Calculated properties

compound  symmetry  case  lab value  theory  remark  result
Sc2Bi2Sb2Te9  Cm  at 2 GPa  -  LDA  -  computed smallest valence-to-conduction band gap at the same k-point 0.667 eV
zinc carbodiimide (ZnCN2)  R-3m  [1-100] axis strained uniaxially by +2%  -  r2SCAN+rVV10  -  computed smallest valence-to-conduction band gap at the same k-point 3.645 eV
strontium zinc oxide (Sr4ZnO5)  I4  -  -  HSE06  -  computed smallest valence-to-conduction band gap at the same k-point 4.145 eV
potassium tetratitanate (K2Ti4O9)  C2/m  at 4 GPa  K2Ti4O9 (C2/m) at ambient pressure: band gap = 3.54 eV (optical absorption edge)  DD-r2SCANH  -  computed smallest valence-to-conduction band gap at the same k-point 6.036 eV
Sr2TeI2  P-3m1  -  -  DD-r2SCANH  -  computed smallest valence-to-conduction band gap at the same k-point 4.906 eV; median optical transition energy 7.900 eV
indium(II) oxide (InO)  Immm  -  -  LDA  -  computed smallest valence-to-conduction band gap at the same k-point 0.749 eV
Ag2SiS3  P21/c  [010] axis strained uniaxially by +1%  -  GW (G₀W₀@r2SCAN)  -  computed smallest valence-to-conduction band gap at the same k-point 2.668 eV
AuGa3As2Se2  P-4m2  -  -  r2SCAN0  -  computed smallest valence-to-conduction band gap at the same k-point 1.342 eV
strontium zinc oxide (Sr2ZnO3)  P-3m1  -  -  AM05  -  computed smallest valence-to-conduction band gap at the same k-point 2.582 eV
silver(I) phosphide (Ag3P)  Pm-3m  -  -  TASK  -  computed smallest valence-to-conduction band gap at the same k-point 2.130 eV
C4Cl4S3  P-1  (001) plane strained biaxially by +1.5%  -  PBE0  -  computed smallest valence-to-conduction band gap at the same k-point 4.053 eV
Ge6H18F2N2Pd  C2/m  -  -  r2SCANh  -  computed smallest valence-to-conduction band gap at the same k-point 3.738 eV
C19H14F6N2  P-1  -  -  DD-RSH-CAM  -  computed smallest valence-to-conduction band gap at the same k-point 4.704 eV
strontium lead magnesium hydride (SrPbMgH6)  P3m1  -  -  LAK  -  computed smallest valence-to-conduction band gap at the same k-point 2.912 eV
cadmium tin sulfide (Cd2SnS3)  Immm  -  -  HSE06  doubtful  computed smallest valence-to-conduction band gap at the same k-point 1.753 eV
ordered Cu3VS2Te0.5Se1.5  Cm  (001) plane strained biaxially by -0.5%  -  r2SCAN0  -  computed smallest valence-to-conduction band gap at the same k-point 2.655 eV
YAlGeO5  Pbam  (010) biaxial strain, ε∥ = +4.5%, ε⊥ = 0  -  MS2  -  computed smallest valence-to-conduction band gap at the same k-point 3.864 eV
CSe2  P42/mnm  at 6 GPa  -  r2SCAN+rVV10  -  computed smallest valence-to-conduction band gap at the same k-point 1.528 eV
C6H4BrNO  P21  at 2 GPa  -  HSE06+D3(BJ)  -  computed smallest valence-to-conduction band gap at the same k-point 2.383 eV
TiSn3S6Se2  C2  -  -  HSE06  -  computed smallest valence-to-conduction band gap at the same k-point 0.821 eV
hafnium tin oxide (HfSnO4)  Pm  -  -  PBEsol  doubtful: the cells may differ in a second way, such as a distortion that only some of them made, so their differences needn't come from the stated change  computed smallest valence-to-conduction band gap at the same k-point 2.165 eV
C4H10Cl2N6O4Zn  P21/c  at 2 GPa  -  DD-RSH-CAM  -  computed smallest valence-to-conduction band gap at the same k-point 8.588 eV
SiGe  P-6m2  -  -  HSE06  -  computed smallest valence-to-conduction band gap at the same k-point 1.463 eV
barium calcium titanium oxide (Ba2Ca4TiO8)  I4/mmm  -  -  HSE06  -  computed smallest valence-to-conduction band gap at the same k-point 4.224 eV; median optical transition energy 9.787 eV
W2MoSe4Te2  P3m1  (0001) plane strained biaxially by +1.5%  -  HSE06+D3  -  computed smallest valence-to-conduction band gap at the same k-point 1.172 eV; ΔE vs. the undeformed cell 6.398 meV per atom; average in-plane stress (tensile positive) 3.066 GPa
CH7B3O  P-1  -  -  r2SCAN+D3(BJ)  -  computed smallest valence-to-conduction band gap at the same k-point 4.773 eV
Zr2TiS2Se4  P3m1  +2% biaxial strain in the (0001) plane, other dimensions held  -  HSE06+D3(BJ)  -  computed smallest valence-to-conduction band gap at the same k-point 0.950 eV
ZrTeSe4  C2/m  (100) plane strained biaxially by -1.5%  -  rev-vdW-DF2  -  computed smallest valence-to-conduction band gap at the same k-point 0.479 eV
Bi4S2TeSeCl4  Cm  -  -  M06-SX  -  computed smallest valence-to-conduction band gap at the same k-point 2.132 eV
chalcopyrite LiInTe2  I-42d  -  band gap = 1.46 eV (chalcopyrite)  GW (G₀W₀@PBE)  -  computed smallest valence-to-conduction band gap at the same k-point 2.394 eV
ordered Sn0.5Ge0.5Se2  C2/m  -  -  CAM-B3LYP  doubtful  computed smallest valence-to-conduction band gap at the same k-point 3.132 eV; median optical transition energy 7.698 eV
ordered PbCd2Se1.5Te1.5  Cm  at 4.5 GPa  -  GW (G₀W₀@r2SCAN)  -  computed smallest valence-to-conduction band gap at the same k-point 1.631 eV